Calculations on cobalt [I4/mmm] with DFT-LDA yield a volume of 10.2 Å³ per atom. In experiments on Co (Fm-3m), the volume is 11.13 Å³/atom (291 K, diffraction).
With r2SCAN meta-GGA, we obtain for HfSi<sub>3</sub>O<sub>8</sub> [Fmm2] a volume of 20.2 Å³ per atom.
Calculations on Ni3GeSi2 [Pm] (-2% uniaxial strain along [001]) with r2SCAN meta-GGA yield a volume of 11.9 Å³ per atom.
Calculations on In<sub>3</sub>GaSb<sub>3</sub>As [Amm2] with r2SCAN meta-GGA yield a volume of 32.0 Å³ per atom.
Calculations on TiCu [P-6m2] with DFT (PBEsol) yield a volume of 13.8 Å³ per atom. Experimentally, TiCu (P4/mmm) has a volume of 14.08 Å³/atom (diffraction).
With GFN1-xTB (tight binding), we obtain for rutile TiO2 [P42/mnm] (+0.5% biaxial strain in the (001) plane) a volume of 9.3 Å³ per atom. In experiments on unstrained TiO2 (P42/mnm), the volume is 10.39 Å³/atom (diffraction).
With PET-OMat-S (machine-learned potential), we obtain for CsCl-type rubidium chloride ((110)-plane biaxial strain: -1%) a volume of 31.7 Å³ per atom. Experimentally, unstrained RbCl (Fm-3m) has a volume of 35.63 Å³/atom (diffraction).
With DFT-LDA, we obtain for corundum-type indium sesquioxide [R-3c] a volume of 12.6 Å³ per atom. Measurements on In2O3 (R-3c) find a volume of 12.61 Å³/atom (diffraction).
With r2SCAN meta-GGA, we obtain for iron [Fm-3m] (remark: doubtful) a volume of 9.9 Å³ per atom. Measurements on it find a volume of 11.58 Å³/atom (diffraction).
With DFT (PBE), we obtain for InGa<sub>3</sub>N<sub>4</sub> [Amm2] a volume of 12.8 Å³ per atom.
With MACE-MPA-0 (machine-learned potential), we obtain for CoMnP [P-62m] a volume of 11.2 Å³ per atom. Experiment gives CoMnP (Pnma) a volume of 11.64 Å³/atom (diffraction).
Calculations on TaVN<sub>2</sub> [Cm] with DFT (PBEsol) yield a volume of 11.6 Å³ per atom.
Calculations on rock-salt LuS [Fm-3m] with optB88-vdW yield a volume of 19.3 Å³ per atom. When it is measured, the volume is 18.82 Å³/atom (diffraction).
With PET-OMAD-S (machine-learned potential), we obtain for Pb2SSe [P3m1] a volume of 33.3 Å³ per atom.
Calculations on In<sub>2</sub>PI [P-6m2] (at 1 GPa) with DFT-LDA yield a volume of 33.5 Å³ per atom.
With PET-OMat-S (machine-learned potential), we obtain for rhodochrosite (manganese(II) carbonate) [R-3c] (+0.5% [11-20] uniaxial strain) a volume of 10.8 Å³ per atom. Experimentally, unstrained MnCO3 (R-3c) has a volume of 10.29 Å³/atom (295 K, diffraction).